First-principles data

With TM, we obtain for GaNiTa in P-62m, No. 189 ((0001)-plane biaxial strain: -2%) a density of states within about 0.2 eV of the Fermi level of 0.403 states/eV per atom.
With r2SCAN, we obtain for Ag2AlAuSc4 in R-3m, No. 166 an elastic constant C33 of 172.7 GPa, an elastic constant C44 of 34.06 GPa, a Poisson's ratio (Hill average) of 0.327, a longitudinal speed of sound in a polycrystal of 4.672 km/s, a transverse speed of sound in a polycrystal of 2.371 km/s and an elastic Debye temperature of 292.9 K.
Calculations on AuCl3 in P2_1/c, No. 14 with HSE06@PBE yield a calculated smallest direct gap of 2.560 eV.
Calculations on A15 AuV3 (under uniaxial strain of +1% in the [001] direction) with LDA yield a volume of 13.7 Å³ per atom. Experiment gives unstrained AuV3 (Pm-3m) a volume of 15.57 Å³/atom (diffraction).
Calculations on CsI3Li2 in P-4m2, No. 115 with SevenNet-0 (machine-learned potential) yield a shear modulus (Hill average) of 5.73 GPa, a Young's modulus (Hill average) of 14.70 GPa, an elastic constant C11 of 21.28 GPa, an elastic constant C12 of 4.49 GPa, an elastic constant C13 of 8.37 GPa and an elastic constant C33 of 16.18 GPa.
With PET-OMAD-S (machine-learned potential), we obtain for InBi in Fm-3m a volume of 29.7 Å³ per atom. Measurements on InBi (P4/nmm) find a volume of 29.88 Å³/atom (diffraction).
With r2SCAN, we obtain for MgAlSc8Cd2Zn4 in P2/m a volume of 20.1 Å³ per atom.
Calculations on C6H3I3 in P2_12_12_1, No. 19 (at a pressure of 3 GPa) with rVV10 yield a volume of 15.7 Å³ per atom. In experiments on C6H3I3 (P212121) at ambient pressure, the volume is 18.62 Å³/atom (161 K, diffraction).
Calculations on In3Al2P3Sb2 in Imm2 with r2SCAN yield a lattice constant a of 4.243 Å, a lattice constant b of 4.244 Å, a lattice constant c of 29.90 Å, a density of 4.533 g/cm³, a mean distance to the nearest neighbour of 2.552 Å and a shortest distance from Al to its first shell of neighbours of 2.436 Å.
With PBEsol, we obtain for Mg5Zn3 in Cmmm, No. 65 a volume of 18.5 Å³ per atom.
Calculations on perovskite KNiF3 in Pm-3m (+1.5% biaxial strain in the (001) plane) with TPSS yield a net magnetic moment of 0.00 μB per atom.
Calculations on CoIrZr2 in R-3m, No. 166 (constrained to the Ti2IrCo lattice) with HSE12s yield a density of states within about 0.4 eV of the Fermi level of 0.337 states/eV per atom and a largest spin moment on one atom of 1.862 μB.
Calculations on F5Nb in P4/n, No. 85 (at a pressure of 6 GPa) with rev-vdW-DF2 yield a volume of 11.6 Å³ per atom. In experiments on F5Nb (C2/m) at ambient pressure, the volume is 14.72 Å³/atom (diffraction).
Calculations on Ga2Sc in Cmcm, No. 63 with AM05 (remark: doubtful: it includes the strain energy of another functional's geometry) yield a formation energy of -0.48 eV per atom.
With rVV10, we obtain for C3H3IN2O3 in P2_1/m, No. 11 a formation energy of -0.13 eV per atom.
Calculations on CN4Si2 in Aea2, No. 41 (under uniaxial strain of -1% in the [010] direction) with PBEsol yield a mean electron effective mass of 1.04 electron masses.